Calculated properties

## MgCd2Zn3Te6 (Pmm2)
PET-OMat-S (machine-learned potential) results
cell volume per atom: 32.5 Å³/atom

## C₄H₂₀Cl₆Ir₂O₆ (P-1, #2), +1.6% biaxial strain in the (001) plane, other dimensions held
r2SCAN+D3(BJ)-ATM results
calculated electronic band gap: 2.46 eV

## ordered AlP₀.₈₇₅As₀.₁₂₅ (Fmm2, #42)
r²SCAN results
formation energy: -0.73 eV atom⁻¹

## CsMg₃ZnPAs₂ (Pmm2, #25), -1.5% biaxial strain in the (010) plane
DFT-LDA results
hole eff. mass (directional harmonic avg.): 0.368 m0

## C₆N₆O₃ (P2₁, #4), at 2 GPa
r2SCAN+D3(BJ) results
longest N–neighbour distance in the first coordination sphere: 1.381 Å
dilatation ΔV/V: -11.02 %

## In₇Sn₂ intermetallic (P-31m, #162)
DFT-LDA results
remark: doubtful: it includes the strain energy of another functional's geometry
formation energy: 0.03 eV atom⁻¹

## Nb3VCr2Co2 (Cmcm)
HSE12s results
remark: doubtful: it includes the strain energy of another functional's geometry
energy relative to the I4mm ordering: -30.16 meV atom⁻¹

## Pb2MnZnO2SeS (P3m1)
r²SCAN results
formation energy: -1.11 eV atom⁻¹

## Mg₃AlSn₄ intermetallic (Pmmm, #47)
r²SCAN results
cell volume per atom: 23.0 Å³/atom

## platinum boride Pt₂B (P6₃/mmc, #194)
SCAN results
calculated electronic band gap: 0.00 eV

## Mg₂Sc₂Co intermetallic (I4/mmm, #139), at 8 GPa
PBEsol+SOC results
maximum absolute m_orb over all atomic sites: 0.028 μ_B

## Ti6C3S2 (C2/m), +2% biaxial strain in the (100) plane
HSEsol results
electronic density of states near the Fermi level (within about 0.4 eV): 0.355 states/eV per atom
total energy per atom referenced to zero strain: 9.542 meV atom⁻¹
mean biaxial stress (tension positive): 5.950 GPa

## monoclinic Ba₂BiTaO₆, -0.75% uniaxial strain along [001]
GW (G0W0 from HSE06) results
calculated electronic band gap: 3.85 eV
experimental value: Ba2BiTaO6 (R-3): band gap 3.2 eV (film, 40 nm, optical absorption)

## ordered Ge₃Sn₀.₅Si₁.₅C₃ (Pm, #6), +2% biaxial strain in the (001) plane, other dimensions held
TASK results
calculated smallest valence-to-conduction band gap at the same k-point: 0.571 eV

## Hg3Be2S5 (R3m)
HSE results
D_calc: 6.177 g/cc
avg. NN distance r_NN: 2.285 Å
cell length a: 3.844 Å
c-axis lattice parameter: 49.17 Å
Be-site bond length averaged over the 4 nearest neighbours: 2.241 Å

## ordered Mg₀.₄Hg₀.₆Te (I-4m2, #119)
r²SCAN results
D_calc: 6.147 g/cc
avg. NN distance r_NN: 2.815 Å
cell length a: 4.642 Å
c-axis lattice parameter: 32.31 Å
Te-site bond length averaged over the 4 nearest neighbours: 2.828 Å

## NbCo2 (P63/mmc), +1.6% biaxial strain in the (0001) plane, other dimensions held
r²SCAN results
calculated electronic band gap: 0.00 eV
experimental value: unstrained NbCo2 (MgCu2 type, Fd-3m): band gap 0 eV (a metal, no gap)

## hafnium iridium vanadium oxide HfIr₂VO₈ (C222, #21)
r²SCAN results
D_calc: 8.401 g/cc
avg. NN distance r_NN: 1.946 Å
cell length a: 5.518 Å
cell length b: 9.628 Å
c-axis lattice parameter: 5.520 Å
Ir-site bond length averaged over the 6 nearest neighbours: 2.014 Å

## SbS (P6₃mc, #186)
HSE06+D3(BJ) results
remark: doubtful: it includes the strain energy of another functional's geometry
relative total energy (P-3m1 phase taken as zero): 556.3 meV atom⁻¹

## Al₂Ga₂N₂PAs (Amm2, #38), Amm2 order with 67% unlike pairs
r²SCAN results
energy relative to the Cm ordering: -3.905 meV atom⁻¹

## NaAgI6 (P-1), +1.5% biaxial strain in the (001) plane, other dimensions held
HSE results
CBM effective mass: 1.18 m0

## Al₃BAs₃Sb (Amm2, #38)
MACE-MPA-0 (machine-learned potential) results
remark: without LO-TO splitting
highest optical phonon frequency at Γ: 411 1/cm

## TiVCr2N4 (Pmmm)
GGA-PBEsol results
remark: doubtful
magnetic moment: 0.51 Bohr magnetons per atom

## CdMn3Se2Te2 (R3m), at 0.5 GPa
GGA-PBEsol results
remark: not the ground state
magnetic moment: 1.83 Bohr magnetons per atom

## Ru₅Co₂Ni₅ intermetallic (C2/m, #12)
r²SCAN results
electronic density of states near the Fermi level (within about 0.4 eV): 1.169 states/eV per atom
spin polarisation of the electronic states near the Fermi level: -6.00 %
largest local magnetic moment (spin contribution): 1.869 μ_B

## Hf3WCo2Ge3 (Amm2)
TASK results
electronic density of states near the Fermi level (within about 0.2 eV): 0.467 states/eV per atom

## Ca3Ga3Sn2VO14 (P321)
r²SCAN results
threshold energy for strong absorption (10 per micrometer): 2.591 eV
R(589 nm): 16.95 %
n(589 nm): 2.397
n(193 nm): 1.849
imaginary part of the refractive index at 193 nm: 0.703

## ZrV₃ intermetallic (P4/nmm, #129)
AM05 results
cell volume per atom: 15.5 Å³/atom

## Cs₂O (dicesium oxide) (Pnnm, #58)
r²SCAN results
formation energy: -1.08 eV atom⁻¹
experimental value: Cs2O (R-3m): formation enthalpy -82.1 kcal/mol (298 K)

## Al₅Sb₃Se₃ (Pmm2, #25), +0.8% uniaxial strain along [010]
GGA-PBEsol results
cell volume per atom: 28.2 Å³/atom

## BaMgAsH (P4/nmm, #129)
SevenNet-0 (machine-learned potential) results
C44: 22.73 GPa
ν_VRH: 0.288
polycrystalline longitudinal sound velocity: 4.030 km/s
aggregate shear-wave velocity V_S: 2.199 km/s
Debye characteristic temperature from elastic data: 254.2 K

## UPtSn (F-43m)
HSE results
calculated electronic band gap: 0.00 eV